Computed values

At the B3LYP level, BiAgCs2Br6 (Fm-3m, #225) shows an isotropic shear modulus of 6.18 GPa, an isotropic Young's modulus of 16.6 GPa, an isotropic Poisson's ratio of 0.348, an elastic constant C11 of 26.1 GPa, an elastic constant C12 of 14.2 GPa and an elastic constant C13 of 14.2 GPa. Experiment gives BiAgCs2Br6 (Fm-3m) a Young's modulus of 22.6 GPa, a C11 of 40.2 GPa (single crystal, 293 K, Brillouin light scattering) and a C12 of 19.4 GPa (single crystal, 293 K, Brillouin light scattering).